Calculated properties

Ni₅Sb₄O₁₅ [P-3] / DFT (r2SCAN) / density 6.68 g/cm³ / energy above competing phases 55 meV/atom / cohesive energy 4.55 eV/atom / states at Fermi level 0.05 per eV per atom
NaNi3O6 [C2/m] / r2SCAN+U (remark: the magnetic order is undecided) / magnetic moment 0.10 μB per atom
Cu2Ni2Mo3O12 [C2/c] / r2SCAN+U (remark: the magnetic order is undecided) / largest atomic moment 1.69 μB / magnetisation 0.18 T / lead of parallel spins over the best other order -0.2 meV per magnetic atom
CsMg₃PTe₂ [P4₂/mmc] / DFT (r2SCAN) / magnetic moment 0.00 μB per atom
LiMg₂AlS₄ [Pmn2₁], neutral vacant magnesium site (Vac_{Mg}), under magnesium-rich conditions / DFT (r2SCAN) / formation energy 6.66 eV
ScNi [Pm-3m] / DFT (r2SCAN) / mean energy of a set of vacancies 1.32 eV
NbPS [Immm] / r2SCAN+rVV10 / bulk modulus 153 GPa
V₅Mn₄Fe₂ [I4/mmm] / DFT (r2SCAN) / mean energy of a set of vacancies 2.74 eV
Pr₂ScNbO₇ [Imma] / DFT (r2SCAN) / volume 13.6 Å³ per atom
Nb2WMo2O14 [Cm] / r2SCAN+rVV10 / volume 13.2 Å³ per atom
ScZrFe2GeSi [Pmma], (001) surface / DFT (r2SCAN) / surface energy 1.44 J/m²
Y3Sb [P42/n] / DFT (r2SCAN) / density 5.37 g/cm³ / energy above competing phases 8 meV/atom / cohesive energy 4.45 eV/atom / states at Fermi level 0.75 per eV per atom
Ti2Si3Se [Cmcm] / DFT (r2SCAN) / bulk modulus 111 GPa
Ta₂Ga₃As(100) surface [Amm2] / DFT (r2SCAN) / surface energy 1.55 J/m²
CsNdS2 [R-3m] / r2SCAN+rVV10 / density 4.59 g/cm³ / energy above competing phases -142 meV/atom
ordered Ba₂Zr₀.₇₅Ti₀.₂₅Se₀.₅S₃.₅ [Cmmm], spin-restricted / vdW-DF3-opt2 / calculated least direct gap 0.33 eV
CsHf₃Te₃(11-20) surface [P6₃/m] / r2SCAN+rVV10 / work function 3.55 eV
Tl₂ScSbSe₄ [R-3m] / r2SCAN+rVV10 / volume 27.1 Å³ per atom
Li₂HgSn₂F₁₂(10-11) surface [P312] / r2SCAN+rVV10 / surface energy 0.62 J/m²
tin ditelluride (SnTe₂) [P-3m1] / rev-vdW-DF2 / formation energy -0.13 eV per atom
copper germanate (CuGeO₃) [P4₂/nmc] / r2SCAN+U+rVV10 / bulk modulus 99 GPa; vs observed: CuGeO3 (Pmma): bulk modulus 40 GPa (energy-dispersive synchrotron X-ray diffraction)
Ca2CuO2Br [R-3m], Na on Ca's site / the study of a defect (r2SCAN, against HSE06's band edges, with one trapped carrier's self-interaction removed) / defect's formation energy in mid-gap, under the growth that favours it 0.38 eV
TaSbO₅ [P2₁/c] / hybrid DFT (HSE06) / magnetic moment 0.00 μB per atom
Hf12Re5Os4Ag5 [Cmmm] / DFT (r2SCAN) / density 15.79 g/cm³ / energy above competing phases -5 meV/atom / states at Fermi level 0.36 per eV per atom